formula, space group, system, lab value, functional, remark, result
Pt3Nb2S8Se2, P-3m1, -, -, GFN1-xTB (tight binding), doubtful: it relaxed to a cell whose proportions differ from the given one's by over 8%, density of states within about 0.4 eV of the Fermi level 0.810 states/eV per atom
RhScGe, Pnma, -, -, hybrid DFT (HSE06), -, density of states within about 0.4 eV of the Fermi level 0.250 states/eV per atom
Ti6CrMn2Ir3, Cmmm, -, -, DFT (PBEsol), -, density of states within about 0.4 eV of the Fermi level 0.589 states/eV per atom; energy of mixing from Ti6CrMn5 and Ti6CrIr5 in the Cmmm structure -117.8 meV/atom
La6AsP2Te3, P-1, "S_P, 1/8 substitution", -, DFT (r2SCAN), -, density of states within about 0.4 eV of the Fermi level 0.422 states/eV per atom
Zr5N5O2, C2/m, "neutral Zr vacancy (next to 5 N and 2 O), 36-atom cell", -, r²SCAN+D3(BJ)-ATM, -, density of states within about 0.4 eV of the Fermi level 0.149 states/eV per atom
FeGe2, I4/mcm, "Re_Ge, 1/16 substitution", -, r²SCAN+rVV10, -, density of states within about 0.4 eV of the Fermi level 0.431 states/eV per atom; spin polarisation near the Fermi level -1.83 %; net spin moment of the cell 14.63 μB; largest spin moment on one atom 2.044 μB
AlGa3N2As2, P3m1, -, -, DFT (PBEsol), -, density of states within about 0.4 eV of the Fermi level 0.130 states/eV per atom
V3Nb5C3N5, P3m1, "Hf_Nb (site 1 of 5), 20% Hf substitution", -, DFT (PBEsol), -, density of states within about 0.4 eV of the Fermi level 0.571 states/eV per atom
Cu12Ca, C2/m, "neutral V_Cu (site 1 of 3), simulation box of 26 atoms", -, hybrid DFT (HSE06), -, density of states within about 0.4 eV of the Fermi level 0.234 states/eV per atom
In8N5P3, Pm, "neutral Cu_i, simulation box of 32 atoms", -, DFT (PBEsol), -, density of states within about 0.4 eV of the Fermi level 0.115 states/eV per atom
Zr6V5BiC2, Cm, close pair, -, hybrid DFT (HSE06), "doubtful: the cells may differ in a second way, such as a distortion that only some of them made, so their differences needn't come from the stated change", density of states within about 0.4 eV of the Fermi level 0.662 states/eV per atom
VTa7C8, P-1, -, -, v2-sregTM, -, density of states within about 0.4 eV of the Fermi level 0.351 states/eV per atom
rock salt TaC, Fm-3m, "As_Ta, 1/27 substitution", -, hybrid DFT (HSE06), -, density of states within about 0.4 eV of the Fermi level 0.221 states/eV per atom
CoRuTa2Si2, R-3m, "neutral H_i, simulation box of 24 atoms", -, HISS, -, density of states within about 0.4 eV of the Fermi level 0.457 states/eV per atom
bcc Fe, -, -, "ordered moment 2.2 μB (for Fe, neutron scattering)", DFT (r2SCAN), -, density of states within about 0.4 eV of the Fermi level 0.777 states/eV per atom; spin polarisation near the Fermi level -64.89 %; largest spin moment on one atom 2.713 μB
NiLa2, C2/m, "neutral V_Ni, simulation box of 30 atoms", -, hybrid DFT (HSE06), -, density of states within about 0.4 eV of the Fermi level 0.949 states/eV per atom